Computed values

[DFT (r2SCAN)] iron aluminum hydride Fe3AlH (Pm-3m, no. 221): incompressibility = 146 GPa
[r²SCAN with independent particles and HSE06's gap, at 589 nm] lanthanum bismuth titanium oxide LaBi7Ti6O24 (P1, no. 1): optical birefringence at λ = 589 nm (provided ħω is below the direct bandgap) = 0.056, n at 589 nm (for ħω < direct Eg) = 2.40
[HSE06+D3] Mo2Te3Se (P3m1, no. 156): total magnetic moment per atom = 0.00 Bohr magnetons per atom
[Boltzmann equation in r²SCAN] Mg2VO3 (P-3m1): fractional contribution of intermode tunnelling to κph at T = 300 K from the phonon Boltzmann equation in r2SCAN = 0.83 %, average phonon broadening relative to mode frequency at 300 K from the BTE with the r2SCAN functional = 0.57 %
[r²SCAN+rVV10] La-Tc-Co compound La6TcCo (P-31m, no. 162): total magnetic moment per atom = 0.00 Bohr magnetons per atom
[r²SCAN, from the optical spectrum] TiNiGa (P-62m): ħω_p (Drude) = 2.39 eV
[DFT (r2SCAN)] KCdGeAs2 (P-1, no. 2): formation energy per atom = -0.40 eV/atom
[phonons alone in r²SCAN, at 300 K] yttrium zirconium nitride YZr4N5 (I4/m, no. 87): electronic mean free path ℓ at T = 300 K from r²SCAN, with any spin–orbit coupling correction included = 5.2 nm, phonon contribution to the electrical resistivity at 300 K at the r2SCAN level, with any spin-orbit coupling (SOC) correction included = 18.48 μΩ cm
[optB86b-vdW] Rb2GeBr2F4 (I4/mmm, no. 139): atomic volume = 24.7 Å^3/atom
[derived from AMSET without the carriers' screening of phonons (r²SCAN's bands fitted to HSE06's, with spin-orbit coupling), and from the phonons' Boltzmann equation (r²SCAN+rVV10)] magnesium gallium tin nitride MgGa2SnN4 (Pc, no. 7), temperature: 300: ZT_max (n-type, T = 900 K, κph scaled from 300 K) = 0.0233
[DFT (r2SCAN)] wurtzite TlAs (21-30) surface: surface energy γ = 0.31 J m-2
[hybrid DFT (HSE06)] Ga4SbP3 (P-43m, no. 215): atomic volume = 22.4 Å^3/atom
[DFT (r2SCAN)] magnesium titanium nitride Mg4TiN4 (P-1, no. 2): shear modulus = 76 GPa, elastic modulus (E) = 190 GPa
[DFT (r2SCAN)] TiWB (Cmcm), (151) surface: surface energy γ = 3.39 J m-2
[r²SCAN+rVV10] hexagonal La2O2S (P-3m1): crystallographic density Dx = 5.77 g cm⁻³, energy relative to competing phases = -117 meV atom⁻¹, cohesive energy per atom = 6.95 eV/atom; vs experimental value: density 5.87 g/cm³ (293 K)
[ensemble Monte Carlo (on r²SCAN's valleys corrected by HSE06, with an input set by hand)] RuAsP (P2/m, no. 10), bands: hse06, direction: fastest, kelvin: 300, field: 100, length: 50, screening: 0.0055 (remark: with an input chosen by hand): longitudinal electron mobility (∥ E, Monte Carlo) = 670 cm²/(V s)
[DFT (r2SCAN)] Ba2BiTaO6 (C2/m), (110) surface (remark: perhaps lowered by a distortion): surface energy γ = 0.65 J m-2
[HSE06+D3] Sb2S3 (Pnma): calculated E_gap = 1.68 eV; vs experimental value: band gap 1.72 eV (orthorhombic, 298 K, direct)
[r²SCANh] Ba2CdTeO6 (R-3, no. 148): total magnetic moment per atom = 0.00 Bohr magnetons per atom
[DFT (r2SCAN)] titanium hydride Ti5H (Cmmm, no. 65): formation energy per atom = -0.06 eV/atom
[DFT (r2SCAN)] BeSiSb2 (I-42d, no. 122): crystallographic density Dx = 4.74 g cm⁻³, energy relative to competing phases = 34 meV atom⁻¹, cohesive energy per atom = 3.36 eV/atom
[r²SCAN+U] silver uranium fluoride AgUF6 (P42/m, no. 84): maximum magnetic moment on an individual atom = 0.89 Bohr magnetons, spontaneous magnetization = 0.00 T, min(E_non-FM) − EFM = -2 meV per magnetic atom
[r²SCAN+rVV10] tin arsenide Sn4As3 (R-3m, no. 166), (10-17) surface plane: surface energy γ = 0.55 J m-2
[HSE06+D3] Ag2GeS3 (Cmc21, no. 36): calculated direct gap Eg^dir = 1.95 eV, crystallographic density Dx = 4.94 g cm⁻³, energy relative to competing phases = 8 meV atom⁻¹; vs experimental value: smallest direct gap 2.13 eV (powder, UV-vis diffuse reflectance), density 4.82 g/cm³ (orthorhombic, experimental)